Crystal & Space group & Case & measured & Method & Remark & Total magnetic moment per atom [μB per atom] \\
\hline
orthorhombic VRb$_2$Cl$_3$F & Immm & - & - & DFT-PBEsol & not the ground state & 0.43 \\
tetragonal CoFe$_2$Ge & P4/mmm & -0.5% biaxial strain parallel to (100) & unstrained CoFe2Ge (F-43m): saturation moment per atom 1.25 μB (polycrystal, 5 K, SQUID magnetometry at 5 T) & DFT-HSE06 & - & 2.01 \\
monoclinic Fe$_2$TlNaS$_4$ & C2 & - & - & optB86b-vdW+U & - & 0.00 \\
Co2B & I4/mcm & at 8 GPa & Co2B (Al2Cu type, I4/mcm) at ambient pressure: saturation moment per atom 0.507 μB (bulk magnetic measurements) & DFT-PBEsol & - & 0.56 \\
orthorhombic Ga$_4$Mn & Pnnm & - & - & DFT-r2SCAN & not the ground state; doubtful: it relaxed to a cell whose proportions differ from the given one's by over 8% & 0.75 \\
monoclinic NiCu$_2$SiO$_4$ & P2/m & +1.6% [001] uniaxial strain, lateral dimensions fixed & - & DFT-PBEsol & - & 0.25 \\
tetragonal GaNiPt$_2$ & P4/mmm & +4.5% shear, axes [001] and [100] & - & DFT-HSE06 & doubtful: the cells may be in different spin or electronic states, so their differences needn't come from the stated change & 0.26 \\
monoclinic GeCu$_2$O$_4$ & C2/c & - & - & DFT-PBEsol & - & 0.00 \\